| formula | symmetry | system | functional | remark | result | expt. |
|---|---|---|---|---|---|---|
| Si3Ge7 | R3m | - | MS-PBEl | doubtful: it includes the strain energy of another functional's geometry | energy of formation 0.0 eV/atom | - |
| Mo1 S3 Se1 Ti1 | P3m1 | - | HSE06+D3(BJ) | - | energy of formation -1.2 eV/atom | - |
| Hf3 S5 Se1 | R3 | - | PET-OMat-S+D3(BJ) (machine-learned potential) | - | bulk modulus 38 GPa | - |
| β-gallium selenide | P63/mmc | under 0.5 GPa | r2SCAN+D3(BJ) | - | volume 24 Å³/atom | GaSe (P63/mmc) at ambient pressure: volume 24.13 Å³/atom (diffraction) |
| Cd1 Ga4 P4 Se1 | R3m | uniaxial strain ∥ [0001]: +1%, transverse dimensions constant | GGA-PBEsol | without LO-TO splitting | top optical phonon 362 cm-1 | - |
| Au2AlGaS4 | I-4 | - | GGA-PBEsol | - | mean electron mass 0.08 m_e | - |
| ZrZn5 | Cmmm | - | r²SCAN | - | lowest optical phonon at the zone centre (negative if imaginary) 85.97 cm⁻¹ | - |
| GaAl3As2PSb | Pm | - | M06-SX | - | computed band gap 1.0 eV | - |
| Cu2 P2 Zr1 | P-3m1 | - | LDA | - | lowest optical phonon at the zone centre (negative if imaginary) 111.7 cm⁻¹ | - |
| ordered In0.5Al0.5P | I-42d | under biaxial strain of +1.5% in the (001) plane | GGA-PBEsol | without LO-TO splitting | top optical phonon 428 cm-1 | - |
| BaCN2 | R-3m | +0.5% biaxial strain in the (0001) plane | PET-OMat-S (machine-learned potential) | - | energy relative to the unstrained cell 0.203 meV/atom; mean in-plane stress, positive in tension 0.315 GPa | - |
| Al5As4Sb | I-4m2 | +1% uniaxial strain along [001], other dimensions held | PBEsol+D3(BJ) | - | computed band gap 1.1 eV | - |
| Fe1 Ir3 | P4/mmm | - | r²SCAN | - | net moment 0.0 μB/atom | - |
| Cd1 Cs2 S2 | Ibam | under biaxial strain of +0.8% in the (010) plane | r²SCAN | - | lattice constant a 7.489 Å; lattice constant b 13.95 Å; lattice constant c 6.820 Å; density 4.122 g/cm³; mean distance to the nearest neighbour 2.972 Å; shortest distance from Cs to its first shell of neighbours 3.545 Å | - |
| ordered Si0.5Ge0.25Sn0.25 | P3m1 | ε_biax = -3% in the (10-10) plane, all other strains zero | MGGAC | - | density of states within about 0.2 eV of the Fermi level 0.060 states/eV per atom | - |
| ordered Rb0.5K0.5HCl2 | I422 | - | GGA-PBEsol | - | energy of formation -1.3 eV/atom | - |
| Pb1 S3 Te1 Zn3 | P3m1 | - | r2SCAN0 | - | computed band gap 1.6 eV | - |
| B1 P2 Sb1 | P3m1 | - | optB88-vdW | - | density of states within about 0.2 eV of the Fermi level 0.363 states/eV per atom | - |
| rutile SnO2 | P42/mnm | +1.2% uniaxial strain along [001] | GGA-PBEsol | - | energy relative to the unstrained cell 1.565 meV/atom; uniaxial stress, positive in tension 3.442 GPa | - |
| CuAuF4 | C2/m | - | PBEsol+SOC | - | density of states within about 0.4 eV of the Fermi level 0.511 states/eV per atom; largest spin moment on one atom 0.001 μB | - |
| Ge2 Pb1 Si2 | Cm | - | GGA-PBEsol | - | volume 25 Å³/atom | - |
| F4 In3 K1 | Pm | - | PET-MAD-S 1.6 (machine-learned potential) | - | energy of formation -2.1 eV/atom | - |
| ThO2 | Fm-3m | - | HSE | - | computed band gap 6.2 eV | optical gap 6.0 eV (approximate value) |
| Pb1 Se3 Te1 Zn3 | Pmm2 | - | HISS | without LO-TO splitting | top optical phonon 219 cm-1 | - |
| Au1 Ga2 Mg4 Pt3 | C2 | under biaxial strain of +1% in the (001) plane | PET-OMAD-S (machine-learned potential) | - | energy relative to the unstrained cell 1.583 meV/atom; mean in-plane stress, positive in tension 1.422 GPa | - |
| Ba1 F1 Se2 Y1 | P4/mmm | under biaxial strain of -3% in the (001) plane | r²SCAN | - | lowest optical phonon at the zone centre (negative if imaginary) 43.73 cm⁻¹; mean electronic relative permittivity 5.146; long-wavelength refractive index (mean over directions) 2.268; birefringence (extraordinary less ordinary index) -0.326 | - |
| SrNb2O6 | C2/m | - | PET-MAD-S 1.6 (machine-learned potential) | without LO-TO splitting | top optical phonon 839 cm-1 | - |
| Cl2 Hf1 I4 K2 | C2/m | - | GW (G₀W₀@r2SCAN) | - | computed band gap 4.3 eV | - |
| C2 Cu1 Ga1 Zr4 | P-6m2 | - | r²SCAN | - | energy of formation -0.7 eV/atom | - |
| CsCu3S2 | P-3m1 | - | HSE | - | computed band gap 2.7 eV | - |
| Ga2 Mo1 Ti3 | P4/mmm | - | GGA-PBEsol | - | density of states within about 0.2 eV of the Fermi level 0.572 states/eV per atom; shear modulus (Hill average) 51.57 GPa; Young's modulus (Hill average) 138.1 GPa; elastic constant C11 198.3 GPa; elastic constant C12 140.9 GPa; elastic constant C13 103.5 GPa | - |
| Al3 Ga1 O8 Ti1 | Cm | - | GGA-PBEsol | - | bulk modulus 174 GPa | - |